{"formula": "cesium molybdenum chloride Cs2MoCl5", "sg": "No. 123", "xc": "r²SCAN", "remark": "not the ground state", "volume [Å³/atom]": 34.9}
{"formula": "Si5Se7", "sg": "No. 12", "xc": "LDA", "volume [Å³/atom]": 20.1}
{"formula": "VPd2", "sg": "Immm", "xc": "GGA-PBEsol", "volume [Å³/atom]": 13.8, "lab value": "volume 14.18 Å³/atom (diffraction)"}
{"formula": "barium calcium sulfide Ba2CaS3", "sg": "No. 164", "xc": "mBEEF", "volume [Å³/atom]": 30.0}
{"formula": "barium strontium niobium oxide Ba2SrNb2O8", "sg": "No. 166", "xc": "PET-MAD-S 1.6+D3(BJ) (machine-learned potential)", "volume [Å³/atom]": 16.7}
{"formula": "rubidium scandium telluride RbScTe2", "sg": "No. 166", "xc": "r²SCAN", "volume [Å³/atom]": 34.4}
{"formula": "BeMg3Se2Te2", "sg": "Pmm2", "xc": "r2SCAN+rVV10", "volume [Å³/atom]": 26.9}
{"formula": "ZnCdTe2", "sg": "P-4m2", "case": "2 + 2 superlattice", "xc": "r²SCAN", "volume [Å³/atom]": 31.8}
{"formula": "ordered Zr0.5Ti1.5N", "sg": "No. 38", "xc": "r2SCAN+D3(BJ)", "volume [Å³/atom]": 13.1}
{"formula": "LaCuGaAl2", "sg": "Imm2", "xc": "MACE-MPA-0 (machine-learned potential)", "volume [Å³/atom]": 19.6}
{"formula": "sodium thorium antimonide Na2ThSb2", "sg": "No. 164", "xc": "PET-OMat-S (machine-learned potential)", "volume [Å³/atom]": 32.1}
{"formula": "Zn6SeS5", "sg": "No. 189", "xc": "HSE", "volume [Å³/atom]": 17.0}
{"formula": "marcasite-type osmium diantimonide", "xc": "LAK", "volume [Å³/atom]": 22.5, "lab value": "volume 20.95 Å³/atom (diffraction)"}
{"formula": "AlInPSb", "sg": "No. 25", "xc": "HSE", "volume [Å³/atom]": 27.1}
{"formula": "ordered InP0.2Sb0.8", "sg": "No. 160", "xc": "MACE-MPA-0 (machine-learned potential)", "volume [Å³/atom]": 34.0}
{"formula": "BaTiAs2", "sg": "P63/mmc", "case": "+3.6% biaxial strain in the (0001) plane", "xc": "r²SCAN", "volume [Å³/atom]": 25.7}
{"formula": "SnZnCu2SeTe3", "sg": "No. 8", "xc": "HSEsol", "volume [Å³/atom]": 26.5}
{"formula": "potassium silver iridium chloride K2AgIrCl6", "sg": "No. 164", "xc": "MACE-MPA-0 (machine-learned potential)", "volume [Å³/atom]": 29.2}
{"formula": "platinum diantimonide", "sg": "No. 225", "xc": "HSEsol", "volume [Å³/atom]": 23.1, "lab value": "PtSb2 (Pa-3): volume 22.28 Å³/atom (diffraction)"}
{"formula": "scandium aluminum oxide Sc3AlO6", "sg": "No. 148", "xc": "AM05", "volume [Å³/atom]": 11.0}
{"formula": "Nb-Co-Rh compound Nb10CoRh", "sg": "No. 12", "case": "under biaxial strain of -1.5% in the (100) plane", "xc": "GGA-PBEsol", "volume [Å³/atom]": 16.3}
{"formula": "Hg2CuTi-type CoTi2Si", "xc": "GGA-PBEsol", "volume [Å³/atom]": 13.1}
{"formula": "TiSiC2", "sg": "No. 160", "case": "-1% uniaxial strain parallel to [0001]", "xc": "PET-OMat-S (machine-learned potential)", "volume [Å³/atom]": 11.9}
{"formula": "CsBeP", "sg": "P63/mmc", "xc": "GGA-PBEsol", "volume [Å³/atom]": 23.5}